Cs2Sb [Pnma]; B3LYP; lattice parameter a 16.993 Å; length of lattice vector b 6.687 Å; unit cell dimension c 11.412 Å; vs measured: a = 15.985, b = 6.319, c = 10.995 Å (diffraction, on the paper's own axes)
GaCl3 [C2/m]; rev-vdW-DF2; lattice parameter a 11.938 Å; length of lattice vector b 6.859 Å; unit cell dimension c 6.974 Å; lattice angle β 125.47 degrees
triclinic Ta₂Tl₄S₁₁ [P1̄]; revTPSS; lattice parameter a 7.957 Å; length of lattice vector b 9.028 Å; unit cell dimension c 13.152 Å; interaxial angle alpha 72.97 degrees; lattice angle β 89.00 degrees; unit-cell parameter γ 84.97 degrees
lithium strontium aluminum fluoride (LiSAF); HSE06+D3; lattice parameter a 5.043 Å; unit cell dimension c 10.205 Å; vs measured: a = 5.084, c = 10.21 Å (LiCaAlF6 type)
n = 2 Ruddlesden–Popper Ti₂Sr₃O₇; B3LYP; lattice parameter a 3.927 Å; unit cell dimension c 20.462 Å; vs measured: a = 3.899, c = 20.315 Å (295 K, powder XRD)
ferroelectric tin hypothiodiphosphate; SCAN; lattice parameter a 6.587 Å; length of lattice vector b 7.558 Å; unit cell dimension c 11.717 Å; lattice angle β 123.86 degrees; vs measured: a = 9.378, b = 7.488, c = 6.513 Å (ferroelectric monoclinic Pn, Pn setting, x-ray diffraction, on the paper's own axes)
VCo3 [P63/mmc]; BEEF-vdW; lattice parameter a 5.031 Å; unit cell dimension c 12.257 Å; vs measured: a = 5.032, c = 12.27 Å (diffraction)
monoclinic Cu₃KS₂ [C2/m]; MS2; lattice parameter a 14.380 Å; length of lattice vector b 3.839 Å; unit cell dimension c 8.243 Å; lattice angle β 112.73 degrees; vs measured: a = 14.773, b = 3.946, c = 8.182 Å (single crystal, X-ray diffraction, on the paper's own axes)
EuMg2Sb2 [P-3m1]; HSE06+D3; lattice parameter a 4.620 Å; unit cell dimension c 7.568 Å; vs measured: a = 4.653, c = 7.667 Å (trigonal CaAl2Si2-type, single crystal, 6.6 K, single-crystal neutron diffraction)
tetragonal mercury(I) fluoride (HgF) [I4/mmm]; AM05; lattice parameter a 3.802 Å; unit cell dimension c 10.800 Å; vs measured: a = 3.66, c = 10.9 Å (calomel type (D3_1))
half-Heusler SnPdHf; r²SCAN+D3; lattice parameter a 6.296 Å; vs measured: a = 6.299 Å (diffraction)
gamma'-MoC [P63/mmc]; r²SCANh; lattice parameter a 3.024 Å; unit cell dimension c 10.466 Å; vs measured: a = 2.932, c = 10.97 Å (γ', TiAs type, 298 K)
orthorhombic tungsten telluride; r²SCAN+D3; lattice parameter a 3.498 Å; length of lattice vector b 6.275 Å; unit cell dimension c 14.269 Å; vs measured: a = 6.282, b = 3.496 Å (orthorhombic Td, (literature setting, quoted experimental lattice constant, on the paper's own axes)
Ba3GeS5 [Pnma]; r²SCAN+rVV10; lattice parameter a 12.001 Å; length of lattice vector b 9.564 Å; unit cell dimension c 8.599 Å; vs measured: a = 12.053, b = 9.55, c = 8.598 Å (296 K, diffraction, on the paper's own axes)
tetragonal caesium superoxide; GGA-PBE; lattice parameter a 4.466 Å; unit cell dimension c 7.376 Å; vs measured: a = 6.293 Å (tetragonal)
1T-hafnium(IV) telluride [P3̄m1]; r²SCAN+D3; lattice parameter a 3.977 Å; unit cell dimension c 6.758 Å; vs measured: a = 3.949, c = 6.651 Å (octahedral, metal-rich sample)
RbBO2 [R-3c]; PBE+D3; lattice parameter a 13.238 Å; unit cell dimension c 7.716 Å; vs measured: a = 13.21, c = 7.78 Å
NaB15 [Imma]; r²SCANh; lattice parameter a 5.831 Å; length of lattice vector b 10.249 Å; unit cell dimension c 8.413 Å; vs measured: a = 5.847, b = 10.298, c = 8.415 Å (diffraction, on the paper's own axes)
cubic Laves phase Pt₂La; r²SCAN+D3; lattice parameter a 7.781 Å; vs measured: a = 7.755 Å (diffraction)
PbCl2-type thorium(IV) sulfide; r²SCAN; lattice parameter a 7.287 Å; length of lattice vector b 4.310 Å; unit cell dimension c 8.648 Å; vs measured: a = 7.263, b = 4.267, c = 8.617 Å (diffraction, on the paper's own axes)
hcp Re [P63/mmc]; revPBE+D3; lattice parameter a 2.749 Å; unit cell dimension c 4.443 Å; vs measured: a = 2.761, c = 4.458 Å (hcp, X-ray diffraction)
Pd2HfGa [Fm-3m]; MS2; lattice parameter a 6.337 Å
theta-Al₁₃Fe₄; BLYP; lattice parameter a 15.522 Å; length of lattice vector b 8.141 Å; unit cell dimension c 12.576 Å; lattice angle β 107.77 degrees; vs measured: a = 15.495, b = 8.084, c = 12.491 Å (monoclinic, powder XRD, on the paper's own axes)
orthorhombic Dy₂Ba₃P₄S₁₆ [Pbcn]; optB88-vdW; lattice parameter a 19.141 Å; length of lattice vector b 10.278 Å; unit cell dimension c 12.651 Å; vs measured: a = 19.112, b = 10.265, c = 12.602 Å (293 K, diffraction, on the paper's own axes)
B1 cerium mononitride; PBE0; lattice parameter a 5.190 Å; vs measured: a = 5.02 Å (NaCl type)
Zn2Te3O8 [C2/c]; r²SCAN+rVV10; lattice parameter a 12.576 Å; length of lattice vector b 5.160 Å; unit cell dimension c 11.692 Å; lattice angle β 99.48 degrees; vs measured: a = 12.681, b = 5.2, c = 11.786 Å (single crystal, single-crystal X-ray diffraction, on the paper's own axes)
chalcopyrite copper gallium disulfide; MS2; lattice parameter a 5.323 Å; unit cell dimension c 10.527 Å; vs measured: a = 5.36, c = 10.49 Å (chalcopyrite, 298 K)
BaAg2SnS4 [I222]; MS2; lattice parameter a 6.825 Å; length of lattice vector b 7.254 Å; unit cell dimension c 8.195 Å; vs measured: a = 6.885, b = 7.122, c = 8.136 Å (single crystal, single-crystal X-ray diffraction, on the paper's own axes)
B2 PdAl [Pm-3m]; vdW-DF-cx; lattice parameter a 3.050 Å; vs measured: a = 3.036 Å (β)
lawrencite (iron(II) chloride); vdW-DF2; lattice parameter a 3.658 Å; unit cell dimension c 17.827 Å; vs measured: a = 3.603 Å (CdCl2 type)
cotunnite (lead dichloride); GGA-PBE; lattice parameter a 7.805 Å; length of lattice vector b 4.580 Å; unit cell dimension c 9.483 Å; vs measured: a = 7.608, b = 4.525, c = 9.03 Å (on the paper's own axes)
orthorhombic cesium tetrachlorocuprate(II) (Cs₂CuCl₄) [Pnma]; r²SCAN; lattice parameter a 9.832 Å; length of lattice vector b 7.632 Å; unit cell dimension c 12.358 Å; vs measured: a = 9.65, b = 7.48, c = 12.35 Å (orthorhombic, 0.3 K, Pnma setting, quoted from earlier diffraction work, on the paper's own axes)